| Compound | Symmetry | System | Method | Result | experiment |
|---|---|---|---|---|---|
| V2FeH6 | Fm-3m | - | DFT (r2SCAN) | crystal density 4.69 g/cm³; formation energy ΔE_cp relative to the most competing phases 123 meV/atom; energy of cohesion 3.18 eV/atom; DOS at E_F 0.44 per eV per atom | - |
| lithium nitrate (LiNO3) | R-3c, #167 | - | hybrid DFT (HSE06) | E_form -0.95 eV/atom | formation enthalpy = -482.9 kJ/mol (298.15 K, National Bureau of Standards evaluation of thermochemical measurements) |
| KFeSi2O6 | Fdd2, #43 | - | r2SCAN+U | E_form -2.60 eV/atom | - |
| Co8H | Fm-3m | double counting: fixed, kelvin: 600 | PBEsol+DMFT at 600 K with a fixed double counting, paramagnetic | band gap of the paramagnetic state from DMFT 0.0 eV; m*/m_DFT from DMFT 2.2; Sommerfeld constant per formula unit calculated within DMFT 114.2 mJ/(mol K²); DMFT long-time local moment along one axis in the paramagnetic state, maximum over sites 0.8 μB; largest DMFT instantaneous on-site magnetic moment (z component) 1.64 μB | - |
| MgGa | P4/mmm, #123 | - | DFT (PBE) | crystal density 4.06 g/cm³; formation energy ΔE_cp relative to the most competing phases 17 meV/atom; energy of cohesion 2.20 eV/atom; DOS at E_F 0.36 per eV per atom | - |
| Li3RhO3 | P1, #1 | - | hybrid DFT (HSE06) | theoretical electronic band gap 3.55 eV | - |
| AgCuCl2 | P3m1, #156 | - | r2SCAN+rVV10 | V/N 20.2 Å³/atom | - |
| Ni(ClO2)2Cl2 | C2/m | - | r2SCAN+U | maximum local moment m_max 1.69 μB; magnetization 0.00 T; ferromagnetic stabilization energy relative to the lowest competing magnetic order -68 meV per magnetic atom | - |